According to MACE-MPA-0 (machine-learned potential), TiMo2Cu [F-43m] has a shear modulus (Hill average) of 40.93 GPa, a Young's modulus (Hill average) of 114.3 GPa, an elastic constant C11 of 201.2 GPa, an elastic constant C12 of 174.3 GPa, an elastic constant C44 of 82.40 GPa and a Poisson's ratio (Hill average) of 0.396. According to DFT-HSE06, BaSr2Ga [P4/mmm] has a theoretical band gap of 0.0 eV. At the r2SCAN+D3(BJ) level, F [Fmmm] (pressure: 3 GPa) shows a lowest optical phonon at the zone centre (negative if imaginary) of -86.19 cm⁻¹. According to DFT-PBEsol, AgPN2 [I-42d] (pressure: 16 GPa) has a theoretical band gap of 2.2 eV. According to DFT-r2SCAN, RbAgTiF6 [P312] (remark: doubtful: two programs disagree under PBEsol) has a lattice constant c of 5.478 Å. At the DFT-HSE06 level, hexagonal WC (biaxial ε∥ = -1.5%, (11-20) plane) shows a volume of 10 Å³/atom. Experiment gives unstrained WC (P-6m2) a volume of 10.38 Å³/atom (diffraction). According to DFT (LDA), SrSnBr6 [Fm-3m] has a formation energy of -1.3 eV/atom. According to DFT-r2SCAN, CaIn2PbBr6 [R3] (-3% [0001] uniaxial strain) has a lowest optical phonon at the zone centre (negative if imaginary) of 30.45 cm⁻¹, a mean electronic relative permittivity of 4.039, a long-wavelength refractive index (mean over directions) of 2.010 and a birefringence (extraordinary less ordinary index) of -0.058. According to DFT-HSE06, Cd2Ge [Fm-3m] has a formation energy of 0.1 eV/atom. At the r2SCAN+rVV10 level, NbZr2Zn3 [P4/mmm] shows a density of states within about 0.2 eV of the Fermi level of 0.557 states/eV per atom. According to DFT-PBEsol, MgPt4ZnSb [P4/mmm] has a phonon-limited resistivity at 300 K of 6 μΩ cm. At the DFT-PBEsol level, KSbSe2 [C2/c] (remark: without LO-TO splitting) shows a highest zone-center phonon frequency of 211 cm-1. According to TM, RhPt [Pm-3m] has a density of states within about 0.2 eV of the Fermi level of 1.528 states/eV per atom, a mean Fermi velocity of 3.697 10⁵ m/s, a Drude plasma energy (mean over directions) of 7.864 eV and a resistivity times mean free path, ρλ (mean over directions) of 4.770 10⁻¹⁶ Ω m². At the r2SCAN-L level, FrPtCl6 [R-3m] shows a volume of 30 Å³/atom. According to HSE03, Al7P5As2 [R3m] has a theoretical smallest direct gap of 2.785 eV. At the SOGGA level, Au3GeS4 [I-42m] shows a formation energy of 0.0 eV/atom.